DFT results

Calculations on Ga₂AlN₃ in Cc, no. 9 (under biaxial strain of -2% in the (001) plane) with PBE0@PBE yield a computed energy gap of 4.42 eV. In the lab, Ga2AlN3 (alloy, P63mc) shows a band gap of 4.09 eV (film, photoluminescence peak). Calculations on ordered Ga₀.₅Al₀.₅As in P3m1, no. 156 (under biaxial strain of +0.75% in the (0001) plane) with HSE06@PBE yield a computed energy gap of 1.44 eV. With DFT (PBEsol), we obtain for BaCuSnSe₄ in I4mm, no. 107 a computed energy gap of 0.00 eV. Calculations on Sc₃W₃Bi₂ in Amm2, no. 38 (at 2 GPa) with DFT (r2SCAN) yield a computed energy gap of 0.00 eV. Calculations on InGaAl₂Sb₄ in P4̄m2, no. 115 with GW (G0W0 from PBE) yield a computed energy gap of 0.83 eV. Calculations on In₂NBr in R3m, no. 160 with GLLB-SC yield a computed energy gap of 1.26 eV. With PBE0, we obtain for rock-salt PbSe in Fm-3m a computed energy gap of 1.37 eV. In experiments on it, the band gap is 0.26 eV (NaCl type, at L). With DFT (PBE), we obtain for AgInTe₂ in I4̄2d, no. 122 (remark: doubtful: the gap is so narrow that the bands may be crossed or inverted) a computed energy gap of 0.05 eV. Measurements on it find a band gap of 0.96 eV (chalcopyrite). Calculations on SiO₂ in P1, no. 1 with DFT (PBE) yield a computed energy gap of 6.24 eV. Experimentally, SiO2 (amorphous) has a band gap of 8.9 eV (approximate). With HSEsol, we obtain for YScTa2O8 in P2 (-1.6% biaxial strain in the (001) plane) a computed energy gap of 5.75 eV. With DFT (PBEsol), we obtain for TiPdSi₂ in Pmn2₁, no. 31 (under uniaxial strain of +2% in the [100] direction) a computed energy gap of 0.00 eV. With r2SCAN+rVV10, we obtain for oP10-FeB₄ a computed energy gap of 0.00 eV. In the lab, FeB4 (Pnnm) shows a band gap of 0 eV (a metal, no gap). With optB88-vdW, we obtain for HfMoO5 in I4mm a computed energy gap of 0.87 eV. With r2SCAN+rVV10, we obtain for HfGeSiO₆ in P2, no. 3 a computed energy gap of 4.96 eV. Calculations on hexagonal La₂O₃ with GW (G0W0 from PBE) yield a computed energy gap of 5.19 eV. As measured, it has a band gap of 6.0 eV (approximate). Calculations on MgSnN2 in P-6m2 with DFT (LDA) yield a computed energy gap of 0.00 eV. When MgSnN2 (alloy, Fm-3m) is measured, the band gap is 2.3 eV.